1. NaBa3CaSiS4 (space group I-4): r2SCAN meta-GGA B_0 39 GPa
2. W3B4 (tungsten boride) (space group P-4m2), (110) face: r2SCAN meta-GGA work function φ 4.7 eV
3. LiTiPt2 (space group Fm-3m), (331) surface: DFT (PBEsol) work function φ 4.2 eV
4. YTeCl (space group Pnma): HSE06 hybrid DFT computed E_g 2.4 eV
5. LaBiGa2O6 (lanthanum bismuth gallium oxide) (space group Cmc21): r2SCAN meta-GGA high-frequency dielectric constant ε_∞ (r2SCAN) 5.17
6. aluminum tantalate (space group Cmmm): PBE0 formation enthalpy -3.0 eV/atom
7. intermetallic Ru4Al3 (space group R-3), (41-50) face, slab: large: r2SCAN meta-GGA F adsorption energy (r2SCAN) -0.95 eV
8. Sc2BiSb (scandium bismuth antimonide) (space group R-3m): r2SCAN meta-GGA ρ_calc 6.65 g/cm³, formation energy ΔE_cp relative to the most competing phases 9 meV atom⁻¹, cohesive energy per atom 4.20 eV/atom, total DOS at the Fermi energy 0.15 per eV per atom
9. intermetallic TiFeCo2 (space group P4/mmm), (111) face: r2SCAN meta-GGA work function φ 3.8 eV
10. SbB3N3Br3 (space group Pmn21): r2SCAN+rVV10 formation enthalpy -1.1 eV/atom
11. Pt5Cd3 (space group Pmmm), interstitial B: r2SCAN meta-GGA binding energy of a single interstitial B atom 1.66 eV, relaxation volume Ω_rel of an interstitial boron atom 9.2 Å^3, change in total magnetization of the cell upon insertion of one B atom 0.00 μ_B
12. Ba3SiO4 (space group I4/mcm), (112) surface: r2SCAN meta-GGA work function φ 2.4 eV
13. NiCu2Al3 (space group R3m): r2SCAN meta-GGA atomic volume 14 Å³/atom
14. Fe3Al3Si2 (iron aluminum silicide) (space group P-1): r2SCAN meta-GGA formation enthalpy -0.3 eV/atom
15. CoNi3Ge4 (cobalt nickel germanide) (space group Pm): r2SCAN meta-GGA shear modulus 75 GPa, Young's modulus E 194 GPa
16. HoCu4Al (space group Cmmm): r2SCAN meta-GGA shear modulus 57 GPa, Young's modulus E 147 GPa
17. Ni3Sb (space group Pmmn), (010) surface: RPBE DFT (RPBE) adsorption energy for H* -0.61 eV, DFT (RPBE) adsorption energy for S* -1.44 eV, DFT-RPBE ΔΔE_ads(H − S) 0.83 eV
18. Nb2MnFe2Si (niobium manganese iron silicide) (space group Cmcm): r2SCAN meta-GGA energy by which FM order is favored over the best competing order -35 meV per magnetic atom
19. UCN (space group C2/m): r2SCAN meta-GGA maximum local magnetic moment 0.97 μ_B, J_s 0.00 T, modulus of the electron spin polarization P(E_F) 0.00 %, energy by which FM order is favored over the best competing order -22 meV per magnetic atom
20. Na2Cd15Si8O32 (space group P-1): r2SCAN meta-GGA B_0 102 GPa
21. intermetallic Zr4Pt5Sn4 (space group P-43m): r2SCAN meta-GGA atomic volume 21 Å³/atom
22. Mn23B6 (manganese boride) (space group Fm-3m): r2SCAN meta-GGA shear modulus 99 GPa, Young's modulus E 225 GPa
23. thallium tungstate (space group P-1), (001) face: r2SCAN+rVV10 surface energy σ 0.3 J m⁻²
24. ordered In2Se1.5S1.5 (space group I-4m2): r2SCAN+rVV10 B_0 52 GPa
25. AgZn6AlTe2S6 (space group Cm): HSE06 hybrid DFT computed E_g 2.8 eV
26. β-manganese selenide: r2SCAN+rVV10 atomic volume 25 Å³/atom [measured: volume = 24.64 Å³/atom (diffraction)]
27. Na2Ti4Nb5N11 (sodium titanium niobium nitride) (space group P-6m2): r2SCAN meta-GGA shear modulus 147 GPa, Young's modulus E 361 GPa
28. intermetallic MgIn4Sn (space group P-6m2): r2SCAN+rVV10 (remark: with most of the surface rearranged) equilibrium crystal shape (ECS) elongation 1, flatness of the minimum-surface-energy crystal shape 1.09, mean surface energy of the equilibrium morphology 0.50 J m⁻², energy of formation of a 5 nm nanocrystal 0.122 eV/atom, equilibrium crystal shape (ECS) sphericity Ψ 0.94, contribution of {0001} to the surface area of the equilibrium crystal shape (ECS) 20 %
29. K7Ba8CuNb8S32 (space group P1): HSEsol atomic volume 28 Å³/atom
30. LaRu2SnN (lanthanum ruthenium tin nitride) (space group Cmcm): r2SCAN meta-GGA B_0 143 GPa
31. Ca4H5(NH)(NH2) (space group Cm): G0W0 with the Bethe-Salpeter equation (from r2SCAN) (remark: estimated for the indirect exciton, with the direct one at 4.10 eV) computed optical energy gap from BSE on top of G0W0 3.17 eV
32. Ir3AsP (space group I4/mmm): r2SCAN meta-GGA B_0 128 GPa